First-principles data

1. 33R-SiC: PBEsol formation energy -0.27 eV/atom; vs observed: SiC (phase not stated): formation enthalpy -15 kcal/mol (298 K)
2. IrPdRuSi6 (P3m1): RPBE atomic volume 15.9 A^3/atom
3. InPdLu (P-62m), (0001)-plane biaxial strain: +1%: r2SCAN lattice strain Δd/d0 of the (0001) planes -1.149 %
4. TiHfO4 (P-4m2): PET-MAD-S 1.6 (machine-learned potential) atomic volume 10.5 A^3/atom
5. Pb2BiNbO6 (Amm2), -3% biaxial strain in the (010) plane: PBE theoretical bandgap 2.02 eV
6. InLiPCl (P2/m), under 3 GPa pressure: r2SCAN+D3(BJ) (remark: doubtful) average DOS within approximately ±0.4 eV of the Fermi level 0.156 states/eV per atom
7. TaNbP2 (Imm2), -3% biaxial strain in the (010) plane: PET-MAD-S 1.6 (machine-learned potential) lowest optical-branch frequency at the BZ center (negative for an imaginary mode) 162.1 cm-1
8. MnBaO3 (R3m), (0001)-plane biaxial strain: +3%: HSE06 net magnetization 0.20 μ_B/atom
9. Pb2OF5 (C2/m): mBJ average electron effective mass 0.52 mₑ
10. rutile-type CaBr2: PBEsol theoretical bandgap 4.35 eV
11. tetragonal CsO2: r2SCAN atomic volume 23.0 A^3/atom; vs observed: volume 24.55 Å³/atom (diffraction)
12. Ge2SeTe (R-3m): PBEsol a-axis length 4.059 angstrom, lattice parameter c 19.81 angstrom, density ρ 6.202 g/cm3, mean distance to the closest neighbouring atom 2.836 angstrom
13. TiZrSr2O6 (Fm-3m), under uniaxial strain of +3% in the [111] direction, other dimensions fixed: rigid-ion Morse (force field) total energy per atom referenced to zero strain 10.46 meV/atom, uniaxial stress σ (positive in tension) 8.287 GPa
14. Sr2AlTaO6 (P4/mmm), -0.5% uniaxial strain along [100]: PBE theoretical lowest direct band-gap energy E_dir 1.710 eV
15. triple perovskite Ta2CoBa3O9: PBEsol formation energy -2.84 eV/atom
16. NiAgSrAs2 (I-4m2), (001)-plane biaxial strain: -1%: PBEsol lattice strain Δd/d0 of the (001) planes 1.416 %